Simulation summary

ordered Hf0.5Ti0.5 (space group P-3m1), 2 + 2 superlattice; DFT-PBEsol; cell volume per atom: 19.2 Å³ per atom
SrCaScReO6 (space group F-43m), 1 + 1 superlattice; DFT-PBEsol; cell volume per atom: 12.5 Å³ per atom
Ti2TaCrC2 (space group P63/mmc); DFT-PBEsol; cell volume per atom: 12.2 Å³ per atom
1T-TiSe2 (space group P-3m1); PBE+D3(BJ); cell volume per atom: 20.5 Å³ per atom [expt.: volume 21.80 Å³/atom (diffraction)]
ordered MoSTe0.5Se0.5 (space group R3m), 2 + 2 superlattice; PET-OMat-S+D3(BJ) (machine-learned potential); cell volume per atom: 19.4 Å³ per atom
TaNbRe2 (space group C2/m); DFT-r2SCAN; cell volume per atom: 16.1 Å³ per atom
wurtzite CdS (space group P63mc); Stillinger-Weber (force field); cell volume per atom: 24.8 Å³ per atom [expt.: volume 25.12 Å³/atom (diffraction)]
NaAgCl2 (space group P4/mmm), 1 + 1 superlattice; r2SCAN+D3(BJ); cell volume per atom: 21.0 Å³ per atom
LuSc (space group P-6m2); PBE+U; cell volume per atom: 26.9 Å³ per atom
ScInGa2O6 (space group P-3m1), 1 + 1 superlattice; DFT (LDA); cell volume per atom: 11.0 Å³ per atom
Y2Ir2MgAl (space group Pmma), 2 + 2 superlattice; SevenNet-0 (machine-learned potential); cell volume per atom: 19.4 Å³ per atom
MgCdZn2O4 (space group P4/mmm), 1 + 1 superlattice; DFT (LDA); cell volume per atom: 10.3 Å³ per atom